Computed values

| formula | symmetry | case | experiment | method | remark | result |
|---|---|---|---|---|---|---|
| Si₆CSn₂Ge₃ | Cm | - | - | DFT-PBE | - | mean distance from Sn to its nearest neighbour 2.588 Å; mean distance from Ge to its nearest neighbour 2.336 Å |
| AlGaNP | P3m1 | - | - | SevenNet-l3i5 (machine-learned potential) | - | shear modulus (Hill average) 34.41 GPa; Young's modulus (Hill average) 91.50 GPa; elastic constant C11 126.9 GPa; elastic constant C12 60.77 GPa; elastic constant C13 63.45 GPa; elastic constant C33 190.5 GPa |
| GaIn₂Sb₂As | Cm | Al at the Ga position (Al_Ga), 1/6 substitution | - | DFT-PBE | - | calculated gap between filled and empty levels 0.000 eV |
| beta-Ga2O3 | C2/m | - | band gap = 4.9 eV (monoclinic) | DFT-PBEsol | - | calculated widest gap near the Fermi level 1.884 eV; calculated gap between filled and empty levels 1.884 eV |
| Zr₃SiGe₂N₈ | C2 | - | - | DFT-PBE | - | volume 12.8 Å³ per atom |
| ZrVSi2 | Pmn21 | (100) surface, 3.7 Å film | - | DFT-PBE | - | calculated band gap 0.00 eV |
| Cs2Y2Cd2TeSe5 | Amm2 | - | - | DFT-PBE | - | density 4.788 g/cm³; mean distance to the nearest neighbour 2.895 Å; lattice constant a 11.42 Å; lattice constant b 4.331 Å; lattice constant c 16.69 Å; mean distance from Se to its 3 nearest neighbours 2.821 Å |
| BiCo₄Zr₄Sb₃ | P4̄3m | - | - | PET-OMat-S (machine-learned potential) | - | formation energy -0.67 eV per atom |
| Bi₂NiPd | P3̄m1 | - | - | DFT-PBEsol | doubtful: it includes the strain energy of another functional's geometry | formation energy -0.17 eV per atom |
| theta-Al₂O₃ | - | Ga at the Al position (Ga_Al) (6-fold site), 1/12 substitution | - | PET-OMAD-S (machine-learned potential) | - | substitution energy 2.99 eV |
| InCu₂ScO₄ | C2/m | - | - | DFT-PBEsol | - | electron effective mass 0.51 electron masses |
| Pb2Sn2I3Br5 | - | sheet | - | HSEsol | doubtful: the cells may differ in a second way, such as a distortion that only some of them made, so their differences needn't come from the stated change | electron affinity 4.10 eV |
| TaW2Mo2C5 | P3m1 | Nb substituting for W (site 1 of 2), 1 in 8 | - | PET-OMAD-S (machine-learned potential) | - | substitution energy 0.00 eV |
| Sn₇AlTe₈ | I4/mmm | widely separated impurity pair | - | MACE-MPA-0 (machine-learned potential) | - | interaction energy of the pair (negative for attraction) 0.109 eV |
| Al₃GaO₆ | R3 | neutral H in an interstitial position (Hᵢ), 40-atom host supercell | Al3GaO6 (alloy, R-3c): band gap = 7.88 eV (film, XPS energy-loss onset) | DFT-PBE | - | calculated widest gap near the Fermi level 4.322 eV; calculated gap between filled and empty levels 0.000 eV |
| Al₂NP | R3m | neutral vacancy on the N sublattice (V_N), 28-atom host supercell | - | DFT-r2SCAN | doubtful: the moment doesn't fit the electron count, so bands are partly filled on this k-mesh | net spin moment of the cell 1.444 μB; largest spin moment on one atom 0.068 μB |
| CoRh | P6̄m2 | Fe at the Co position (Fe_Co), 1/18 substitution | - | DFT-PBEsol | - | lattice constant a 2.620 Å; lattice constant c 4.139 Å; mean distance from the doped site to its 12 nearest neighbours 2.603 Å; change in volume per atom 0.196 % |
| Ta₅ZrC₆ (100) surface | C2/m | t_film = 9.6 Å | - | DFT-PBE | - | work function 4.07 eV |
| Ga₂CaP₂ (112̄0) surface | P6₃/mmc | t_film = 3.9 Å | - | DFT-PBE | - | surface energy 0.62 J/m² |
| CoAl2 | P-3m1 | - | - | DFT-r2SCAN | - | density of states within about 0.4 eV of the Fermi level 0.517 states/eV per atom; spin polarisation near the Fermi level -38.50 %; largest spin moment on one atom 1.839 μB |
| tetragonal WO₃ | P4/ncc | - | WO3 (P21/c): formation enthalpy = -2.184 eV/atom | DFT-PBE | doubtful: it includes the strain energy of another functional's geometry | formation energy -2.15 eV per atom |
| GaAl2P3 | C222 | neutral Ga vacancy, 24-atom cell, from the pure elements | - | PET-OMAD-S (machine-learned potential) | - | formation energy 4.46 eV |
| TaRhS4 | - | sheet | - | r2SCAN+rVV10 | - | electron affinity 5.50 eV |
| CdZn3O4 | P3m1 | neutral Li interstitial, 32-atom cell, from the pure elements | - | PBE+D4 | doubtful: it includes the strain energy of another functional's geometry | formation energy -1.15 eV |
| Fe₈WMoTi₂ | P3m1 | - | - | optB88-vdW | doubtful | magnetic moment 0.15 μB per atom |
| Pd₈PI | P4̄ | - | - | DFT (LDA) | - | density of states within about 0.4 eV of the Fermi level 0.539 states/eV per atom |
| InGaAlAs3 | Imm2 | (010) surface, 10.4 Å film | - | r2SCAN+D3(BJ) | - | electron affinity 4.16 eV |
| TaZrCN (112̄0) surface | R3m | t_film = 8.0 Å | - | DFT-PBE | - | density of states within about 0.2 eV of the Fermi level 0.394 states/eV per atom |
| Al₃Ba₃SiGe₂ (101̄0) surface | R32 | t_film = 8.7 Å | - | r2SCAN+D3(BJ) | - | density of states within about 0.2 eV of the Fermi level 0.532 states/eV per atom |
| MoAsBr | - | S at the Br position (S_Br) in a sheet, 1/12 substitution | - | HSEsol | doubtful | ionization energy 6.38 eV |
| Cd2PCl | P3m1 | (11-20) surface, 4.3 Å film | - | SCAN | - | calculated smallest direct gap 2.566 eV |
| Nb₂TaC₃ | I4/mmm | - | - | DFT-PBEsol | - | formation energy -0.66 eV per atom |